crystal; symmetry; case; theory; remark; electron band mass [m0]; measured
Ga5P2As2Sb; Imm2; -; LDA; -; 0.05; -
scandium indium aluminum nitride Sc2In2AlN5; R3m; -; revPBE; -; 0.42; -
SiO2; Cc; +1% uniaxial strain along [010]; PBEsol+D3(BJ); -; 0.70; SiO2 (amorphous): electron mass 0.5 m_e (film, tunnelling effective mass, thermally grown thin oxide, Fowler-Nordheim tunnelling)
lithium aluminum oxide (LiAlO2); P4mm; on the lattice of LiGaO2; rev-vdW-DF2; -; 0.35; -
GaAl2P3; P3m1; -2.4% biaxial strain in the (0001) plane; RPBE; -; 0.33; -
K2Sn2AsSb; P3m1; -2% uniaxial strain along [1-100]; PBE; doubtful: the gap is so narrow that the bands may be inverted; 0.30; -
Sn2GeSiO8; P2/m; +4.5% biaxial strain in the (001) plane; PBE; -; 0.19; -
magnesium hafnate (MgHfO3); P4mm; on the lattice of MgTiO3; r2SCAN; -; 0.41; -
tin magnesium oxide SnMgO2; -; freestanding sheet; r2SCAN; -; 0.70; -
potassium copper oxide KCu3O2; R-3m; -; PBEsol; -; 1.42; -
Ag3SnP7; P21/m; -; PBEsol; -; 0.31; -
lithium aluminum disulfide (LiAlS2); Pmmm; -; PBEsol; -; 0.51; -
Pb3GeO4; Cm; at 3 GPa; LDA; -; 0.28; -
lead zirconium tin oxide Pb3ZrSn2O9; P4/mmm; on the lattice of Pb3ZrTi2O9; r2SCAN; -; 0.30; -
HfSiC2; R3m; -; PBE; doubtful; 0.45; -
barium lead hafnium oxide Ba3PbHf2O9; P4/mmm; -; r2SCAN; -; 0.35; -
Ta3NbN4O4; Cm; -2% biaxial strain in the (100) plane; GLLB-SC; doubtful; 0.82; -
Cd3ZnSe2Te2; Cm; -; LDA; -; 0.05; -
indium aluminum gallium oxide In2AlGaO6; Cm; -0.75% biaxial strain in the (001) plane; PBE; -; 0.25; -
aluminum indium gallium oxide Al2InGaO6; R3; +1.6% uniaxial strain along [11-20]; PBE; -; 0.31; -
ordered Si0.5Ge0.5; Cm; -; LDA; doubtful; 0.25; -
Al5P4As; R3m; -; LDA; -; 0.32; -
cadmium stannate (Cd2SnO4); Imma; on the lattice of Zn2SnO4; PBE; -; 0.22; Cd2SnO4 (Fd-3m): electron mass 0.22 m_e (film, method of four coefficients)
magnesium cadmium zinc oxide Mg3CdZn2O6; P3m1; -; PBEsol; -; 0.29; -